First-principles data

We ran r2SCAN+rVV10 on AgF2 (Pbcn) and found that its rate of change of the band gap with pressure is 9.1 meV/GPa, its computed bandgap volume deformation potential αV is -0.34 eV, its computed change in the smallest direct energy gap per unit volumetric strain is -0.17 eV, its volume dependence of the magnetic moment, ∂ln m/∂ln V is -0.32 and its bulk modulus −V(∂P/∂V) is 36.9 GPa.
We ran r2SCAN on orthorhombic Gd2SnS5 (#55) and found that its rate of change of the band gap with pressure is 5.1 meV/GPa, its computed bandgap volume deformation potential αV is -0.41 eV, its computed change in the smallest direct energy gap per unit volumetric strain is -0.78 eV, its volume dependence of the magnetic moment, ∂ln m/∂ln V is 0.01 and its bulk modulus −V(∂P/∂V) is 80.8 GPa.
We ran r2SCAN on monoclinic Ba2BiSbO6 (#12) and found that its rate of change of the band gap with pressure is 18.1 meV/GPa, its computed bandgap volume deformation potential αV is -2.40 eV, its computed change in the smallest direct energy gap per unit volumetric strain is -3.78 eV and its bulk modulus −V(∂P/∂V) is 132 GPa.
When trigonal Rb2KRhCl6 (#164) is calculated with r2SCAN+rVV10, the rate of change of the band gap with pressure is -70.5 meV/GPa, the computed bandgap volume deformation potential αV is 0.81 eV, the computed change in the smallest direct energy gap per unit volumetric strain is 0.81 eV and the bulk modulus −V(∂P/∂V) is 11.5 GPa.
We ran r2SCAN+U on K2Fe(SO4)2·2H2O (P-1) and found that its rate of change of the band gap with pressure is -5.0 meV/GPa, its computed bandgap volume deformation potential αV is 0.16 eV, its computed change in the smallest direct energy gap per unit volumetric strain is 0.13 eV, its volume dependence of the magnetic moment, ∂ln m/∂ln V is 0.01 and its bulk modulus −V(∂P/∂V) is 32.5 GPa.
We ran r2SCAN on double perovskite Ba2YSbO6 (#225) and found that its rate of change of the band gap with pressure is 80.7 meV/GPa, its computed bandgap volume deformation potential αV is -11.6 eV, its computed change in the smallest direct energy gap per unit volumetric strain is -11.6 eV and its bulk modulus −V(∂P/∂V) is 144 GPa.
We ran r2SCAN on rhombohedral Ba2YBiO6 (#148) and found that its rate of change of the band gap with pressure is 59.7 meV/GPa, its computed bandgap volume deformation potential αV is -7.58 eV, its computed change in the smallest direct energy gap per unit volumetric strain is -7.58 eV and its bulk modulus −V(∂P/∂V) is 127 GPa.
Experiment gives NaMgF3 (Pnma) a bulk modulus of 75.7 GPa (perovskite, 298 K, adiabatic, Voigt-Reuss-Hill average). When NaMgF3 (Pnma) is calculated with r2SCAN, the rate of change of the band gap with pressure is 96.4 meV/GPa, the computed bandgap volume deformation potential αV is -7.51 eV, the computed change in the smallest direct energy gap per unit volumetric strain is -7.88 eV and the bulk modulus −V(∂P/∂V) is 77.9 GPa.
When monoclinic YTiTaO6 (#14) is calculated with r2SCAN, the rate of change of the band gap with pressure is -0.3 meV/GPa, the computed bandgap volume deformation potential αV is 0.06 eV, the computed change in the smallest direct energy gap per unit volumetric strain is 0.06 eV and the bulk modulus −V(∂P/∂V) is 165 GPa.
We ran r2SCAN on tetragonal TlSb4F13 (#82) and found that its rate of change of the band gap with pressure is -47.2 meV/GPa, its computed bandgap volume deformation potential αV is 1.02 eV, its computed change in the smallest direct energy gap per unit volumetric strain is 0.88 eV and its bulk modulus −V(∂P/∂V) is 21.5 GPa.
When trigonal TlVTeO6 (#149) is calculated with r2SCAN, the rate of change of the band gap with pressure is -187 meV/GPa, the computed bandgap volume deformation potential αV is 7.65 eV, the computed change in the smallest direct energy gap per unit volumetric strain is 7.65 eV and the bulk modulus −V(∂P/∂V) is 41.0 GPa.
We ran r2SCAN+U on orthorhombic Na6Fe2(CO3)4(SO4) (#70) and found that its rate of change of the band gap with pressure is -13.0 meV/GPa, its computed bandgap volume deformation potential αV is 0.81 eV, its computed change in the smallest direct energy gap per unit volumetric strain is 0.81 eV, its volume dependence of the magnetic moment, ∂ln m/∂ln V is 0.01 and its bulk modulus −V(∂P/∂V) is 62.1 GPa.
When ZnCoON (P4/nmm) is calculated with r2SCAN, the rate of change of the band gap with pressure is -3.8 meV/GPa, the computed bandgap volume deformation potential αV is 0.57 eV, the computed change in the smallest direct energy gap per unit volumetric strain is -0.57 eV, the volume dependence of the magnetic moment, ∂ln m/∂ln V is 0.24 and the bulk modulus −V(∂P/∂V) is 151 GPa.
We ran r2SCAN on orthorhombic TlBa2LaCu2O7 (#25) and found that its rate of change of the band gap with pressure is 0.9 meV/GPa, its computed bandgap volume deformation potential αV is -0.09 eV, its computed change in the smallest direct energy gap per unit volumetric strain is -2.12 eV, its volume dependence of the magnetic moment, ∂ln m/∂ln V is 0.12 and its bulk modulus −V(∂P/∂V) is 108 GPa.
We ran r2SCAN+rVV10 on triclinic C20H6F10N2 (#2) and found that its rate of change of the band gap with pressure is -98.4 meV/GPa, its computed bandgap volume deformation potential αV is 1.41 eV, its computed change in the smallest direct energy gap per unit volumetric strain is 0.98 eV and its bulk modulus −V(∂P/∂V) is 14.3 GPa.
We ran r2SCAN on monoclinic Ag2Ga2GeO6 (#12) and found that its rate of change of the band gap with pressure is 23.5 meV/GPa, its computed bandgap volume deformation potential αV is -2.85 eV, its computed change in the smallest direct energy gap per unit volumetric strain is -2.14 eV and its bulk modulus −V(∂P/∂V) is 121 GPa.
When PbF4 (I4/mmm) is calculated with r2SCAN+rVV10, the rate of change of the band gap with pressure is -5.3 meV/GPa, the computed bandgap volume deformation potential αV is 0.19 eV, the computed change in the smallest direct energy gap per unit volumetric strain is 0.97 eV and the bulk modulus −V(∂P/∂V) is 34.8 GPa.
Experimentally, ErVO4 (I41/a) has a bulk modulus of 146 GPa (single crystal, single-crystal XRD in helium). We ran r2SCAN on scheelite ErVO4 (remark: 4f levels left out) and found that its rate of change of the band gap with pressure is 4.4 meV/GPa, its computed bandgap volume deformation potential αV is -0.72 eV, its computed change in the smallest direct energy gap per unit volumetric strain is -0.72 eV and its bulk modulus −V(∂P/∂V) is 165 GPa.
When rhombohedral BaRh(BO3)2 (#148) is calculated with r2SCAN, the rate of change of the band gap with pressure is -12.1 meV/GPa, the computed bandgap volume deformation potential αV is 1.28 eV, the computed change in the smallest direct energy gap per unit volumetric strain is 0.82 eV, the volume dependence of the magnetic moment, ∂ln m/∂ln V is 0.31 and the bulk modulus −V(∂P/∂V) is 106 GPa.
When GdWO4Cl (C2/m) is calculated with r2SCAN, the rate of change of the band gap with pressure is 4.2 meV/GPa, the computed bandgap volume deformation potential αV is -0.31 eV, the volume dependence of the magnetic moment, ∂ln m/∂ln V is 0.01 and the bulk modulus −V(∂P/∂V) is 73.8 GPa.
We ran r2SCAN+U on MgMnP2O7 (P21/c) and found that its rate of change of the band gap with pressure is -6.2 meV/GPa, its computed bandgap volume deformation potential αV is 0.72 eV, its computed change in the smallest direct energy gap per unit volumetric strain is 0.43 eV, its volume dependence of the magnetic moment, ∂ln m/∂ln V is 0.02 and its bulk modulus −V(∂P/∂V) is 116 GPa.
We ran r2SCAN+U on monoclinic CaLaCrTaO6 (#7) and found that its rate of change of the band gap with pressure is -89.8 meV/GPa, its computed bandgap volume deformation potential αV is 10.6 eV, its computed change in the smallest direct energy gap per unit volumetric strain is 10.3 eV, its volume dependence of the magnetic moment, ∂ln m/∂ln V is 0.26 and its bulk modulus −V(∂P/∂V) is 118 GPa.
When orthorhombic Mg2CdSeS2 (#36) is calculated with r2SCAN+rVV10, the rate of change of the band gap with pressure is 68.8 meV/GPa, the computed bandgap volume deformation potential αV is -4.00 eV, the computed change in the smallest direct energy gap per unit volumetric strain is -4.00 eV and the bulk modulus −V(∂P/∂V) is 58.1 GPa.
When rhombohedral MgHPO3·6H2O (#146) is calculated with r2SCAN+rVV10, the rate of change of the band gap with pressure is 150 meV/GPa, the computed bandgap volume deformation potential αV is -5.48 eV, the computed change in the smallest direct energy gap per unit volumetric strain is -5.92 eV and the bulk modulus −V(∂P/∂V) is 36.5 GPa.
When tetragonal HfMoO4 (#141) is calculated with r2SCAN+U, the rate of change of the band gap with pressure is 2.7 meV/GPa, the computed bandgap volume deformation potential αV is -0.75 eV, the computed change in the smallest direct energy gap per unit volumetric strain is -1.82 eV, the volume dependence of the magnetic moment, ∂ln m/∂ln V is 0.33 and the bulk modulus −V(∂P/∂V) is 278 GPa.
We ran r2SCAN+rVV10 on monoclinic RbSrNbS4 (#11) and found that its rate of change of the band gap with pressure is -64.0 meV/GPa, its computed bandgap volume deformation potential αV is 1.30 eV, its computed change in the smallest direct energy gap per unit volumetric strain is 1.08 eV and its bulk modulus −V(∂P/∂V) is 20.3 GPa.
When monoclinic La2MgRhO6 (#14) is calculated with r2SCAN, the rate of change of the band gap with pressure is -8.7 meV/GPa, the computed bandgap volume deformation potential αV is 1.35 eV, the computed change in the smallest direct energy gap per unit volumetric strain is 0.92 eV, the volume dependence of the magnetic moment, ∂ln m/∂ln V is 0.15 and the bulk modulus −V(∂P/∂V) is 155 GPa.
When orthorhombic Ba2BiMnS5 (#36) is calculated with r2SCAN+rVV10, the rate of change of the band gap with pressure is 2.3 meV/GPa, the computed bandgap volume deformation potential αV is -0.10 eV, the computed change in the smallest direct energy gap per unit volumetric strain is -0.16 eV, the volume dependence of the magnetic moment, ∂ln m/∂ln V is 0.05 and the bulk modulus −V(∂P/∂V) is 43.8 GPa.
We ran r2SCAN+rVV10 on C11H10O3N2S (Cm) and found that its rate of change of the band gap with pressure is -52.8 meV/GPa, its computed bandgap volume deformation potential αV is 0.75 eV, its computed change in the smallest direct energy gap per unit volumetric strain is 0.78 eV and its bulk modulus −V(∂P/∂V) is 14.2 GPa.
When triclinic Ca4RuN4 (#2) is calculated with r2SCAN, the rate of change of the band gap with pressure is -12.3 meV/GPa, the computed bandgap volume deformation potential αV is 1.19 eV, the computed change in the smallest direct energy gap per unit volumetric strain is 1.28 eV and the bulk modulus −V(∂P/∂V) is 97.1 GPa.
When triclinic C10H18O3 (#2) is calculated with r2SCAN+rVV10, the rate of change of the band gap with pressure is 17.1 meV/GPa, the computed bandgap volume deformation potential αV is -0.21 eV, the computed change in the smallest direct energy gap per unit volumetric strain is -0.17 eV and the bulk modulus −V(∂P/∂V) is 12.4 GPa.
When collinsite (Ca2Mg(PO4)2·2H2O) is calculated with r2SCAN, the rate of change of the band gap with pressure is 82.0 meV/GPa, the computed bandgap volume deformation potential αV is -7.18 eV, the computed change in the smallest direct energy gap per unit volumetric strain is -7.07 eV and the bulk modulus −V(∂P/∂V) is 87.5 GPa.